{"compound": "Ru3Si2B2", "space_group": "Cmmm", "method": "r2SCAN+SOC", "V/N [A^3/atom]": 10.9}
{"compound": "CH3SiNO", "space_group": "Pnma", "system": "+2% equibiaxial strain in (001)", "method": "rVV10", "V/N [A^3/atom]": 12.5}
{"compound": "Ag2GeS3", "space_group": "Cmc21", "system": "[010] axis strained uniaxially by -1.2%", "observed": "unstrained Ag2GeS3 (Cmc21): volume = 22.06 Å³/atom (diffraction)", "method": "PET-MAD-S 1.6 (machine-learned potential)", "V/N [A^3/atom]": 22.3}
{"compound": "Cu7PtAu", "space_group": "Imm2", "method": "PET-MAD-S 1.6 (machine-learned potential)", "V/N [A^3/atom]": 12.7}
{"compound": "NbW", "space_group": "P4/mmm", "method": "PBEsol", "V/N [A^3/atom]": 16.4}
{"compound": "ZrHfMoN3", "space_group": "I4mm", "method": "MACE-MPA-0 (machine-learned potential)", "V/N [A^3/atom]": 11.5}
{"compound": "MgCdZnSe3", "space_group": "P63mc", "system": "at 1.5 gigapascals", "method": "PET-OMat-S (machine-learned potential)", "V/N [A^3/atom]": 26.0}
{"compound": "Pd2Ge3", "space_group": "P63/mmc", "method": "HSEsol", "V/N [A^3/atom]": 17.0}
{"compound": "LaRu2Zn2C", "space_group": "P4/mmm", "method": "HSE06", "V/N [A^3/atom]": 15.8}
{"compound": "BaEr2CoO5", "space_group": "Immm", "observed": "volume = 13.67 Å³/atom (diffraction)", "method": "PBEsol", "V/N [A^3/atom]": 13.1}
{"compound": "indium monoantimonide (InSb)", "space_group": "P42/mnm", "observed": "InSb (F-43m): volume = 34.12 Å³/atom (diffraction)", "method": "SOGGA", "V/N [A^3/atom]": 36.3}
{"compound": "rhombohedral dibismuth tritelluride", "space_group": "R-3m", "system": "[0001] axis strained uniaxially by +2.4%", "observed": "unstrained Bi2Te3 (R-3m): volume = 33.95 Å³/atom (diffraction)", "method": "PET-MAD-S 1.6+D3(BJ) (machine-learned potential)", "V/N [A^3/atom]": 35.4}
{"compound": "BeHgGe2As4", "space_group": "P1", "method": "PBEsol", "V/N [A^3/atom]": 22.3}
{"compound": "PbCd3S3Se", "space_group": "R3m", "method": "PET-OMAD-S (machine-learned potential)", "V/N [A^3/atom]": 27.7}
{"compound": "CdHg2S2Se", "space_group": "R3m", "system": "-0.75% equibiaxial strain in (0001)", "method": "WC", "V/N [A^3/atom]": 26.3}
{"compound": "Pb2SnS3", "space_group": "Immm", "system": "initial space group Imm2", "method": "SevenNet-0 (machine-learned potential)", "V/N [A^3/atom]": 26.4}
{"compound": "chromium gallium carbide MAX phase", "space_group": "P63/mmc", "method": "optPBE-vdW", "V/N [A^3/atom]": 11.2}
{"compound": "Y3P2Bi", "space_group": "P-3m1", "system": "at 4 gigapascals", "method": "SevenNet-0 (machine-learned potential)", "V/N [A^3/atom]": 24.0}
{"compound": "InScN2", "space_group": "P-3m1", "system": "P-3m1 site ordering, fraction of unlike pairs = 50%", "method": "SevenNet-l3i5 (machine-learned potential)", "V/N [A^3/atom]": 14.4}
{"compound": "MoP2", "space_group": "C2/m", "method": "MACE-MPA-0 (machine-learned potential)", "V/N [A^3/atom]": 14.8}
{"compound": "SrRuFeP2", "space_group": "I-4m2", "method": "r2SCAN", "V/N [A^3/atom]": 17.5}
{"compound": "Fr4ZnP2", "space_group": "R-3m", "method": "PBEsol", "V/N [A^3/atom]": 42.7}
{"compound": "bismuth oxyselenide (Bi2O2Se)", "space_group": "I4/mmm", "system": "[100] axis strained uniaxially by +1.5%", "observed": "unstrained Bi2O2Se (I4/mmm): volume = 18.49 Å³/atom (diffraction)", "method": "PET-MAD-S 1.6 (machine-learned potential)", "V/N [A^3/atom]": 18.7}
{"compound": "C11H20N2O3", "space_group": "P1", "system": "at 4 gigapascals", "observed": "C11H20N2O3 (P1) at ambient pressure: volume = 8.64 Å³/atom (298 K, diffraction)", "method": "rVV10", "V/N [A^3/atom]": 7.0}
{"compound": "MoCu", "space_group": "Pmma", "method": "PBEsol", "V/N [A^3/atom]": 13.4}
{"compound": "MoNiB2", "space_group": "Pnma", "method": "r2SCAN", "V/N [A^3/atom]": 9.2}
{"compound": "In2BiS4", "space_group": "Imma", "method": "PBEsol", "V/N [A^3/atom]": 25.4}
{"compound": "TiGa7", "space_group": "Fm-3m", "system": "-1% biaxial strain in the (001) plane", "method": "r2SCAN", "V/N [A^3/atom]": 16.4}
{"compound": "Mg2Pt9Ni", "space_group": "P4/mmm", "method": "PBEsol", "V/N [A^3/atom]": 14.6}
{"compound": "GaAl6Sb4As3", "space_group": "R3m", "system": "+1.5% equibiaxial strain in (0001)", "method": "r2SCAN", "V/N [A^3/atom]": 27.1}
{"compound": "LiAuH2S2", "space_group": "Pm", "system": "at 6 gigapascals", "method": "MACE-MPA-0+D3(BJ) (machine-learned potential)", "V/N [A^3/atom]": 13.1}
{"compound": "lead monosulfide (PbS)", "space_group": "Cmcm", "observed": "PbS (Fm-3m): volume = 25.86 Å³/atom (120 K, diffraction)", "method": "r2SCAN+rVV10", "V/N [A^3/atom]": 25.8}